Q: What does AM05+U give for an In-for-Cd substitution (InCd) (next to 1 S and 3 Se) in Cd5MgS2Se4 (R3) (1 of 10 replaced) (remark: doubtful: the moment doesn't fit the electron count, so bands are partly filled on this k-mesh)?
A: The calculated widest gap near the Fermi level is 0.815 eV and the calculated gap between filled and empty levels is 0.000 eV.

Task: estimate the OFR2 result for Au substituting for Mg in MgZn5SeTe5 (P3m1) (1 in 4).
Answer: calculated widest gap near the Fermi level 1.399 eV and calculated gap between filled and empty levels 0.000 eV

Q: What does HSE06 give for a neutral vacant N site (VN) in Ac2NOCl (P3m1) (supercell of 30 atoms)?
A: The calculated widest gap near the Fermi level is 1.017 eV, the calculated gap between filled and empty levels is 0.000 eV, the net spin moment of the cell is 1 μB and the largest spin moment on one atom is 0.055 μB.

Q: What does r²SCAN give for a W-for-Mo substitution (WMo) in MoYN3 (C2/c) (1 of 8 replaced) (remark: doubtful: the cell isn't fully relaxed)?
A: The calculated widest gap near the Fermi level is 2.352 eV and the calculated gap between filled and empty levels is 2.352 eV.

Q: What does HSEsol give for a Se-for-S substitution (SeS) in a sheet of YSI (1 of 12 replaced)?
A: The calculated widest gap near the Fermi level is 3.685 eV and the calculated gap between filled and empty levels is 3.685 eV.

Q: What does r2SCAN+D3(BJ) give for a neutral vacant N site (VN) in Ta2ZnN4 (Fd-3m) (supercell of 28 atoms)?
A: The calculated widest gap near the Fermi level is 0.401 eV and the calculated gap between filled and empty levels is 0.000 eV.

Q: What does r²SCAN give for a C-for-Se substitution (CSe) in chalcopyrite AlCuSe2 (doped with 3.12% carbon) (remark: doubtful: the cells may be in different spin or electronic states, so their differences needn't come from the stated change)?
A: The calculated widest gap near the Fermi level is 1.333 eV.
Experiment gives undoped AlCuSe2 (I-42d) a band gap of 2.72 eV (298 K, direct).

Task: estimate the GGA-PBEsol result for Ga7P3As4 (Imm2).
Answer: calculated widest gap near the Fermi level 0.941 eV and calculated gap between filled and empty levels 0.941 eV

Q: What does CAM-B3LYP give for Ba3SeF3 (R-3) (remark: doubtful)?
A: The calculated widest gap near the Fermi level is 3.397 eV.

Q: What does HSE06 give for a neutral F vacancy (site 5 of 6) in a sheet of CaSb2F12 (30-atom cell)?
A: The calculated widest gap near the Fermi level is 2.884 eV, the calculated gap between filled and empty levels is 2.261 eV, the net spin moment of the cell is 1 μB and the largest spin moment on one atom is 0.161 μB.

Q: What does HSE06 give for a neutral O vacancy in Rb5AgO2Te (P4/mmm) (36-atom cell) (remark: doubtful)?
A: The calculated widest gap near the Fermi level is 1.172 eV.

Task: estimate the HSE06 result for Tl2ScSbTe4 (P2/m).
Answer: calculated widest gap near the Fermi level 0.522 eV and calculated gap between filled and empty levels 0.522 eV

Q: What does r2SCAN+D4 give for ZnSbI (Cmcm)?
A: The calculated widest gap near the Fermi level is 0.807 eV and the calculated gap between filled and empty levels is 0.807 eV.

Task: estimate the CAM-B3LYP result for a Cs-for-Rb substitution (CsRb) in TlRbBr3 (R-3) (1 of 6 replaced) (remark: doubtful).
Answer: calculated widest gap near the Fermi level 4.428 eV

Task: estimate the DD-RSH-CAM result for a neutral Ge vacancy in Cs2GeI4 (I4/mmm) (35-atom cell) (remark: doubtful: the run may have ended in a false, metastable or unconverged electronic or spin state).
Answer: calculated widest gap near the Fermi level 2.228 eV, net spin moment of the cell 2 μB and largest spin moment on one atom 0.158 μB

Task: estimate the DD-r2SCANH result for a neutral vacant Ge site (VGe) in GeAl2O4 (Ama2) (supercell of 42 atoms) (remark: doubtful).
Answer: calculated widest gap near the Fermi level 3.513 eV

Q: What does HSE06 give for a Hf-for-Ag substitution (HfAg) in AgC4N3 (Ima2) (1 of 4 replaced)?
A: The calculated widest gap near the Fermi level is 2.038 eV, the calculated gap between filled and empty levels is 0.739 eV, the net spin moment of the cell is 1 μB and the largest spin moment on one atom is 0.211 μB.

Q: What does sX-LDA give for neutral antisite Cd on the Zn sublattice (CdZn) (site 2 of 2) in Zn2HgCdS4 (Pm) (supercell of 32 atoms)?
A: The calculated widest gap near the Fermi level is 1.539 eV and the calculated gap between filled and empty levels is 1.539 eV.

Task: estimate the HISS result for palmierite-type V2Sr3O8.
Answer: calculated widest gap near the Fermi level 6.248 eV and calculated gap between filled and empty levels 6.248 eV
Experiment gives V2Sr3O8 (R-3m) an optical gap of 3.85 eV (rhombohedral, fundamental absorption boundary, optical absorption).

Q: What does LC-ωPBE give for a N-for-O substitution (NO) (site 2 of 2) in CuAsO4 (C2/c) (doped with 12.5% nitrogen) (remark: doubtful)?
A: The calculated widest gap near the Fermi level is 7.620 eV.

Q: What does revTPSS give for chalcopyrite AlAgTe2?
A: The calculated widest gap near the Fermi level is 1.402 eV and the calculated gap between filled and empty levels is 1.402 eV.
As measured, it has a band gap of 2.27 eV (chalcopyrite, direct).

Q: What does r2SCAN+rVV10 give for a Cl-for-S substitution (ClS) (site 2 of 3) in P2S5 (C2/c) (1 of 40 replaced)?
A: The calculated widest gap near the Fermi level is 0.820 eV and the calculated gap between filled and empty levels is 0.820 eV.

Task: estimate the HSE06+D3(BJ) result for a neutral vacant S site (VS) (site 1 of 5) in ordered HfS1.25Te0.75 (Pm) (supercell of 24 atoms).
Answer: calculated widest gap near the Fermi level 0.293 eV and calculated gap between filled and empty levels 0.293 eV

Task: estimate the LDA result for a neutral vacant Zn site (VZn) (site 3 of 3) in Zn6CdMgS8 (P-42m) (supercell of 32 atoms).
Answer: calculated widest gap near the Fermi level 1.887 eV and calculated gap between filled and empty levels 0.000 eV

Task: estimate the r²SCAN result for an As-for-Se substitution (AsSe) (3-fold site) in ZrCuKSe3 (Cmcm) (1 of 18 replaced).
Answer: calculated widest gap near the Fermi level 0.440 eV and calculated gap between filled and empty levels 0.000 eV
Measurements on undoped ZrCuKSe3 (Cmcm) find a band gap of 0.9 eV (powder, diffuse reflectance).

Task: estimate the PBE0 result for a Ni-for-Al substitution (NiAl) in β-TiAl2O5 (1 of 12 replaced).
Answer: calculated widest gap near the Fermi level 2.761 eV, calculated gap between filled and empty levels 2.761 eV, net spin moment of the cell 1 μB and largest spin moment on one atom 0.908 μB

Q: What does HSE06 give for a neutral As vacancy (site 1 of 2) in Al6P3As2Sb (Cm) (36-atom cell)?
A: The calculated widest gap near the Fermi level is 0.506 eV and the calculated gap between filled and empty levels is 0.000 eV.

Task: estimate the DD-r2SCANH result for a Se-for-S substitution (SeS) (site 4 of 4) in ZnPbS2 (P3m1) (1 of 16 replaced).
Answer: calculated widest gap near the Fermi level 1.091 eV and calculated gap between filled and empty levels 1.091 eV

Q: What does r2SCAN+D4 give for AlGa5P5Sb (Pmm2)?
A: The calculated widest gap near the Fermi level is 1.067 eV and the calculated gap between filled and empty levels is 1.067 eV.

Q: What does HSE06 give for LiNbO3-type TiMgO3 (R3c)?
A: The calculated widest gap near the Fermi level is 5.038 eV and the calculated gap between filled and empty levels is 5.038 eV.
When TiMgO3 (R-3) is measured, the band gap is 3.7 eV (298 K).

Task: estimate the vdW-DF-cx result for a neutral vacant I site (VI) (next to 1 Mn) in MnCs3I5 (I4/mcm) (supercell of 36 atoms).
Answer: calculated widest gap near the Fermi level 2.087 eV and calculated gap between filled and empty levels 0.000 eV

Task: estimate the r²SCAN result for NiCsC2N2Cl (I4/mmm).
Answer: calculated widest gap near the Fermi level 1.781 eV and calculated gap between filled and empty levels 1.781 eV